Simulation summary

MgPb3Se2Te2 [No. 160], under biaxial strain of -1% in the (10-10) plane
functional: DFT-LDA
calculated band gap: 0.28 eV

Al4BAs3Sb2 [No. 160]
functional: WC
calculated band gap: 0.00 eV

RhRu [No. 141]
functional: HSE12s+SOC
calculated band gap: 0.00 eV

La2Ag2Al [Immm]
functional: BEEF-vdW
calculated band gap: 0.00 eV

TaLaCa2O6 [No. 148], under biaxial strain of +0.8% in the (0001) plane
functional: r²SCAN+rVV10
calculated band gap: 4.13 eV

Ag3TaSSe3 [R3m], -2.25% biaxial strain in the (0001) plane, other dimensions held
functional: HSE06 hybrid DFT
calculated band gap: 2.46 eV

Sn2CdPb2S5 [No. 166], under biaxial strain of -1.5% in the (0001) plane
functional: HSE06 hybrid DFT
calculated band gap: 0.37 eV

MgO [Fm-3m], +1.5% shear strain between [001] and [110]
functional: AM05
calculated band gap: 4.64 eV
experiment: unstrained MgO (rock-salt, Fm-3m): band gap 7.8 eV (approximate)

In2ZnSe4 [No. 82]
functional: r2SCAN meta-GGA
calculated band gap: 1.50 eV
experiment: band gap 1.74 eV (thiogallate, 300 K, indirect, optical)

1T-HfS2
functional: LC-ωPBE
calculated band gap: 6.54 eV
experiment: band gap 1.96 eV (1T octahedral layered)

InKO2 [No. 194], using the KRhO2 cell parameters
functional: MN15
calculated band gap: 6.22 eV

AlBNP [No. 156], ε = -3% along [1-100], all other strain components zero
functional: HSE06 hybrid DFT
calculated band gap: 1.74 eV

Bi2BaTe4 [No. 166]
functional: HSE06 hybrid DFT
calculated band gap: 1.01 eV

Tl2SCl6 [No. 71], using the K2SCl6 cell parameters
functional: HLE17
calculated band gap: 2.29 eV

Ba3O2Se [No. 164]
functional: HSE06 hybrid DFT
calculated band gap: 2.43 eV

AuTiB [No. 164]
functional: HISS
calculated band gap: 0.00 eV

ZnMg3Cd2Te6 [No. 1]
functional: HSE06 hybrid DFT
calculated band gap: 2.42 eV

SnTe [No. 156]
functional: r2SCAN meta-GGA
calculated band gap: 0.00 eV
experiment: SnTe (NaCl type, Fm-3m): band gap 0.3 eV

Sr2TiRuO6 [Fm-3m]
functional: HSEsol
remark: doubtful: the run may have ended in a false, metastable or unconverged electronic or spin state
calculated band gap: 0.00 eV

IrTiP [No. 189]
functional: r2SCAN meta-GGA
calculated band gap: 0.00 eV

AcCsSe2 [No. 194], under biaxial strain of -0.8% in the (11-20) plane
functional: optB86b-vdW
calculated band gap: 2.37 eV

Sn3SSe5 [P3m1]
functional: rVV10
calculated band gap: 0.26 eV
experiment: Sn3SSe5 (alloy, P-3m1): optical gap 1.41 eV (300 K, piezoreflectance)

AgAuMg2 [No. 225]
functional: vdW-DF2
calculated band gap: 0.00 eV

TaTlBa2O6 [No. 225], using the Ra2TlTaO6 cell parameters
functional: DFT (PBEsol)
calculated band gap: 2.34 eV